rhombohedral NiCoAl₂ (R3m, #160)
functional: r2SCAN
net spin moment: 0.48 μB/atom

Heusler TiCo2Sn (Fm-3m)
functional: LDA
remark: doubtful: the smearing may have much effect on the result
net spin moment: 0.38 μB/atom
expt.: saturation moment per atom = 0.49 μB

LaCrO3 (P63/mmc)
functional: PBE
net spin moment: 0.60 μB/atom

tetragonal Sr₂HfRuO₆ (I4/m, #87), (001) in-plane biaxial strain of +2%, no out-of-plane cell relaxation
functional: PBEsol
net spin moment: 0.20 μB/atom

tetragonal VNbO₄ (P-42₁m, #113)
functional: r²SCAN+rVV10
net spin moment: 0.33 μB/atom

trigonal TiVS₂Te₂ (P3m1, #156)
functional: LDA
net spin moment: 0.04 μB/atom

cubic TiCu (Pm-3m, #221), lattice parameters set to ScCu values
functional: r2SCAN
net spin moment: 0.53 μB/atom

FePdNi2 (R3m), -3% uniaxial strain along [0001], other dimensions held
functional: PBEsol
net spin moment: 1.04 μB/atom

Cr2NbN3 (Immm)
functional: LDA
net spin moment: 0.70 μB/atom

CoPd (R-3m)
functional: WC
net spin moment: 1.08 μB/atom
expt.: CoPd (phase not stated): saturation moment per atom = 1.16 μB

cubic bismuth manganite (Pm-3m, #221)
functional: PBEsol
net spin moment: 0.74 μB/atom
expt.: BiMnO3 (monoclinic distorted perovskite, C2/c): saturation moment per atom = 0.784 μB (magnetization)

trigonal LiNiInF₆ (P-31c, #163)
functional: PBE+U
net spin moment: 0.22 μB/atom

MnZnOS (P3m1)
functional: PBE+U
net spin moment: 1.25 μB/atom

cubic MgY₄Ni (F-43m, #216)
functional: PBE
net spin moment: 0.00 μB/atom

tetragonal gadolinium oxyselenide (I4/mmm, #139), lattice parameters set to Gd₂O₂Te values
functional: WC
net spin moment: 2.80 μB/atom

K2NiF4 (I4/mmm)
functional: LDA
remark: not the ground state
net spin moment: 0.29 μB/atom

CdMnSeTe (Cm), -0.75% uniaxial strain along [100]
functional: LDA
net spin moment: 0.00 μB/atom

hexagonal TiZn₂ (P6₃/mmc, #194)
functional: r2SCAN
net spin moment: 0.47 μB/atom

rhombohedral Cd₃Mn₂Te₅ (R-3m, #166), spin-polarized, FM
functional: PBE
net spin moment: 0.94 μB/atom

orthorhombic MnFe₂CoNi₈ (Pmm2, #25), +1.2% [010] uniaxial strain
functional: PBE
net spin moment: 1.30 μB/atom

orthorhombic CaMnAsBr (Pmm2, #25)
functional: PBEsol
remark: not the ground state
net spin moment: 1.22 μB/atom

rutile manganese dioxide, under biaxial strain of +1.2% in the (001) plane
functional: HSE06
net spin moment: 0.00 μB/atom

orthorhombic V₂GeO₄F₂ (Pnma, #62), (100) in-plane biaxial strain of +2%, no out-of-plane cell relaxation
functional: r2SCAN
net spin moment: 0.44 μB/atom

grattarolaite (Fe3PO7) (R3m)
functional: PBEsol
remark: not the ground state
net spin moment: 1.36 μB/atom